Computed values

1. thiospinel CoNi2S4 in Fd-3m, +1% biaxial strain in the (100) plane: PET-MAD-S 1.6 (machine-learned potential) volume 15 A^3/atom
2. NbAs in I41md: LDA volume 17 A^3/atom; vs experimental value: volume 17.39 Å³/atom (diffraction)
3. InGaAl2Sb4 in Pm, -1.5% uniaxial strain along [001]: PBEsol volume 30 A^3/atom
4. HfSnS2Se2 in Pm, at 4 GPa: rev-vdW-DF2 volume 23 A^3/atom
5. ordered Hf0.5Ti0.5O2 in P2/c: PBE volume 11 A^3/atom
6. zinc-blende ZnSe in F-43m, -1.2% uniaxial strain along [110]: PBE volume 23 A^3/atom; vs experimental value: unstrained ZnSe (F-43m): volume 22.76 Å³/atom (diffraction)
7. ordered Pt2Ge0.75Si0.25 in Pmm2: MACE-MPA-0 (machine-learned potential) (remark: doubtful: it relaxed to a cell whose proportions differ from the given one's by over 8%) volume 16 A^3/atom
8. ordered W0.375Mo0.625N in Pmm2, Pmm2 order with 31% unlike pairs: PET-OMat-S (machine-learned potential) volume 10 A^3/atom
9. Cd6S5Se in P-4m2: Stillinger-Weber (force field) volume 25 A^3/atom
10. paraelectric lithium metaniobate, at 20 GPa: PBE volume 10 A^3/atom; vs experimental value: LiNbO3 (R-3c) at ambient pressure: volume 10.29 Å³/atom (diffraction)
11. Ga2Al2P3As in Pm, +3.6% biaxial strain in the (100) plane: rSCAN volume 22 A^3/atom
12. TmEr2Mn13B2 in Cmmm: PBE volume 13 A^3/atom
13. TaMo2N3 in P6_3/mmc: r2SCAN volume 10 A^3/atom
14. In2Cr2Ga2O9 in Pbam: PBE+U volume 13 A^3/atom
15. ordered InAs0.5Sb0.5 in R3m, -1% uniaxial strain along [1-100]: PBEsol volume 31 A^3/atom
16. Y2CdS4 in Fd-3m, at 1.5 GPa: LDA volume 24 A^3/atom
17. rock-salt TiN in Fm-3m: r2SCAN volume 10 A^3/atom; vs experimental value: volume 9.51 Å³/atom (diffraction)
18. Mn3SnN in R-3m, +0.8% biaxial strain in the (0001) plane: MACE-MPA-0 (machine-learned potential) volume 13 A^3/atom
19. AgHg2InSe4 in Cm: MACE-MPA-0 (machine-learned potential) volume 30 A^3/atom
20. Ag2ZnSnS4 in Pmn21: PBEsol volume 22 A^3/atom
21. TiWSi2 in Pmm2: LDA volume 14 A^3/atom
22. TaNbO5 in Cmcm, at 8 GPa: PBEsol volume 16 A^3/atom
23. B2 BeCo: r2SCAN volume 9 A^3/atom; vs experimental value: volume 8.85 Å³/atom (diffraction)
24. CdZrNi2In in Cmmm, -0.5% uniaxial strain along [001]: PBEsol volume 17 A^3/atom
25. MgZnO2 in Pmc21, +1% uniaxial strain along [100]: rigid-ion Morse (force field) volume 12 A^3/atom
26. HfSiO4 (hafnium(IV) silicate) in P2_1: SevenNet-0 (machine-learned potential) volume 22 A^3/atom; vs experimental value: HfSiO4 (I41/amd): volume 10.73 Å³/atom (diffraction)
27. NbCo2Al in P4/mmm: PW91 volume 13 A^3/atom
28. wurtzite indium monophosphide: PBE volume 26 A^3/atom; vs experimental value: InP (F-43m): volume 25.41 Å³/atom (diffraction)
29. VNbC2 in P-6m2, -1% biaxial strain in the (0001) plane: PET-OMat-S (machine-learned potential) volume 10 A^3/atom
30. Ni7Al2Ga2 in P-6m2, -2% biaxial strain in the (0001) plane: PBE volume 12 A^3/atom
31. ZrTe2 (zirconium(IV) telluride) in Cmce: LDA volume 30 A^3/atom
32. SrHF (strontium hydride fluoride) in F-43m: LDA volume 15 A^3/atom